DFT results

1. NaAlP2Se3S3 in #1: r2SCAN+D3(BJ)-ATM mixing energy relative to NaAlP2Se6 and NaAlP2S6 in the C2 structure 5.924 meV atom⁻¹
2. NaNb3O8 in #15: DFT-PBEsol volume per atom 12 Å^3/atom [lab value: NaNb3O8 (Pmmn): volume = 14.05 Å³/atom (diffraction)]
3. Ti2CuAs4 in #115: DFT-PBEsol B0 116 GPa
4. TiNbRu4Al2 in P4/mmm: DFT-r2SCAN mass per unit volume 8.752 g/cm3, average distance from each atom to its closest neighbor 2.639 Å, unit cell dimension a 4.315 Å, c-axis length 6.105 Å, average nearest-neighbor distance at the 8-coordinate Nb site 2.651 Å
5. Mn2GeSe4 in #65: DFT-HSE06 (remark: not the ground state) B0 51 GPa
6. BaPdSn in #194: HSEsol+SOC volume per atom 30 Å^3/atom
7. HgCd2STe2 in #5: DFT (LDA) arithmetic mean of the Voigt and Reuss shear moduli 19.95 GPa, polycrystalline Young's modulus (Hill) 51.87 GPa, Poisson's ratio (Voigt–Reuss–Hill average) 0.300, longitudinal sound speed in the polycrystalline material 3.062 km s⁻¹, polycrystalline shear wave velocity 1.637 km s⁻¹, ΘD (elastic) 182.6 K
8. HfCuNi3Zn in #160: DFT-PBEsol B0 185 GPa
9. Ba2Pd2Si3Ge3 in #5: DFT (LDA) density of states within about 0.4 eV of the Fermi energy 0.346 states/eV per atom
10. Mg4Zn2GeO8 in #139: DFT-PBEsol me* 0.28 m0
11. LaAgGa2 in #166: HSE12s density of states within about 0.2 eV of the Fermi energy 0.394 states/eV per atom, Fermi-surface average of vF 6.602 10⁵ m/s
12. GeSi7 in #121, +2% isotropic strain within the (001) plane: DFT (LDA) volume per atom 21 Å^3/atom